HSE06@PBE run on SiO2 (space group P1), +1% biaxial strain in the (001) plane, other dimensions held finished: calculated direct band gap = 7.417 eV [experiment: unstrained SiO2 (P42/mnm): optical gap 8.75 eV (single crystal, 290 K, optical absorption threshold)]
r2SCAN run on Nb2TiVO8 (space group Cm) finished: calculated energy gap = 0.00 eV
rev-vdW-DF2 run on InSbTe3 (space group R3m) (remark: doubtful: it includes the strain energy of another functional's geometry) finished: E_f = -0.17 eV per atom
PBEsol run on GeScSbSe4 (space group I-4m2), -1.2% uniaxial strain along [001] finished: average volume per atom = 23.9 A^3/atom
SCAN run on L10 ZnPt (space group P4/mmm) finished: DOS near EF (about ±0.2 eV) = 0.207 states/eV per atom, Fermi velocity averaged over the Fermi surface = 12.71 10⁵ m/s
PBEsol run on In2Al3As4Sb (space group R3m) finished: theoretical density = 4.649 g cm⁻³, avg. NN distance rNN = 2.530 angstrom, a = 4.196 angstrom, unit cell dimension c = 51.44 angstrom, ⟨d⟩ from the In site to its 4 NNs = 2.606 angstrom
HSE06@PBE run on NaCl-type BaSe, at 0.5 GPa finished: calculated direct band gap = 3.041 eV [experiment: BaSe (NaCl type, Fm-3m) at ambient pressure: smallest direct gap 3.66 eV (single crystal, 2 K, direct gap at X point)]
PBE run on tetragonal ZrO2, +2.4% biaxial strain in the (001) plane finished: frequency of the lowest Γ-point optical mode (negative values denote imaginary frequencies) = -45.42 cm⁻¹, relative permittivity εr (electronic contribution, averaged over directions) = 5.546, mean long-wavelength refractive index = 2.355, optical birefringence (extraordinary minus ordinary) = -0.218 [experiment: ZrO2 (tetragonal, P42/nmc): refractive index 2.05 (film, visible region, approximate); unstrained ZrO2 (phase not stated): size of the birefringence 0.07; unstrained ZrO2 (tetragonal, P42/nmc): electronic permittivity 4.9 (average over directions)]